With DFT-r2SCAN, we obtain for a (11-20)-oriented surface of MoZrN2 (P-6m2) (film 4.5 angstroms in thickness) an E_surf of 1.75 J/m^2.
Calculations on a neutral Ti vacancy (VTi) (site 1 of 2) in Ti2ZrPb3O9 (P4mm) (30 atoms/cell) with DFT (LDA) (remark: doubtful: the moment doesn't fit the electron count, so bands are partly filled on this k-mesh) yield a M_tot per cell of 1.094 μ_B and a highest spin moment of any atom of 0.597 μ_B.
Measurements on SnSe (orthorhombic (GeS-type, Pnma)) find an ionisation energy of 4.92 eV ((100) face, XPS secondary cut-off). Calculations on a two-dimensional crystal of α-SnSe (Pnma) (layer number N = 1) with DFT (LDA) yield an ionization potential of 4.63 eV.
Measurements on bulk In0.8Ga0.2Sb (alloy, F-43m) find a band gap of 0.23 eV (polycrystal, 300 K, electrical and optical). Calculations on a (100)-oriented surface of ordered In0.8Ga0.2Sb (I-4m2) (film 7.0 angstroms in thickness) with DFT-PBE yield a calculated min. direct gap of 0.290 eV.
With DFT-PBE, we obtain for Ga3PAsSb (P3m1) (remark: doubtful) an arithmetic mean of the Voigt and Reuss shear moduli of 31.02 GPa, a Hill-averaged Young's modulus of 78.84 GPa, a single-crystal elastic constant C11 of 98.84 GPa, a single-crystal elastic constant C12 of 44.41 GPa, a single-crystal elastic constant C13 of 26.34 GPa and a single-crystal elastic constant C33 of 124.0 GPa.
Calculations on the (100) surface of VGeO4 (Cmmm) (12.7 Å film) with DFT-PBEsol yield a density of electronic states g(E) within roughly 0.2 eV on either side of the Fermi level of 0.259 states/eV per atom and a highest spin moment of any atom of 0.720 μ_B.
Calculations on a two-dimensional crystal of ordered FeSe0.75S0.25 with DFT (LDA) (remark: doubtful) yield a workfunction of 4.32 eV.
Calculations on Sr substituting for Ba in Ba2ZrSnO6 (P4/mmm) (1 in 6) with DFT-r2SCAN (remark: doubtful: it includes the strain energy of another functional's geometry) yield a ΔE_sub of 0.20 eV.
Experimentally, PbS (Fm-3m) has an electron affinity of 4.6 eV (300 K). With DFT-PBEsol, we obtain for the (11-20) surface of PbS (P63mc) (6.2 Å film) an electron affinity χ of 4.05 eV.
With SevenNet-0 (machine-learned potential), we obtain for ordered Mg0.25Zn0.75O (Amm2) a ΔH_f of -1.75 eV per atom.
Calculations on Sb at the S position (SbS) in a sheet of MoS2 (x_Sb = 4.17%) with DFT-PBEsol (remark: doubtful) yield a workfunction of 5.52 eV.
With DFT-PBEsol, we obtain for a (110)-oriented surface of L10 PtFe (P4/mmm) (film 5.7 angstroms in thickness) an E_surf of 2.56 J/m^2.
With MACE-MPA-0 (machine-learned potential), we obtain for a (110)-oriented surface of BSbO4 (I4_1/amd) (film 8.9 angstroms in thickness) an E_surf of 0.94 J/m^2.
With DFT (LDA), we obtain for ThGeO4 (I4_1/a) (remark: doubtful: it includes the strain energy of another functional's geometry) a ΔH_f of -3.17 eV per atom.
With PBE+D3(BJ), we obtain for a two-dimensional crystal of ZrNBr (Pmmn) (2L) an ionization potential of 6.39 eV.
Calculations on FeMnGe4 (I422) with MACE-MPA-0 (machine-learned potential) yield an atomic volume of 15.0 Å³/atom.
With HSE06@PBE, we obtain for a (100)-oriented surface of Ga3P2As (I-4m2) (film 7.8 angstroms in thickness) a calculated energy gap of 1.74 eV.
Calculations on a (010)-oriented surface of WTa (Cmmm) (film 11.5 angstroms in thickness) with WC yield a workfunction of 4.87 eV.
Calculations on a (010)-oriented surface of PdBa2O3 (Immm) (film 4.1 angstroms in thickness) with DFT-PBE yield an E_surf of 0.64 J/m^2.
Experimentally, PdCu (Pm-3m) has a band gap of 0 eV (metallic, no gap). With DFT-PBE, we obtain for PdCu (R-3m) a calculated energy gap of 0.00 eV.
In the lab, Hf (P63/mmc) shows a = 3.188, c = 5.042 Å (hexagonal, 293 K) and a density of 13.31 g/cm³ (hcp). Calculations on hcp Hf with DFT-PBEsol yield an a of 3.157 Å, a c lattice constant of 4.989 Å, a ρ of 13.77 g cm⁻³, a mean nearest-neighbor separation of 3.089 Å and a shortest interatomic distance of 3.089 Å.
Calculations on a (100)-oriented surface of TiGeO4 (Cmmm) (film 6.4 angstroms in thickness) with B3LYP yield an ionization potential of 9.15 eV.
With DFT-PBEsol, we obtain for Pd at the Cu position (PdCu) (next to 4 Cu and 8 Ni) in Cu3MnNi4 (I4/mmm) (x_Pd = 8.33%) (remark: doubtful) a density of electronic states g(E) within roughly 0.4 eV on either side of the Fermi level of 0.940 states/eV per atom and a spin polarization around the Fermi energy of -19.91 %.
Calculations on a neutral S vacancy (VS) (site 4 of 7) in ZnS (Cm) (42-atom host supercell, Zn-rich regime) with PET-OMat-S+D3(BJ) (machine-learned potential) yield a formation energy E_f of 2.10 eV.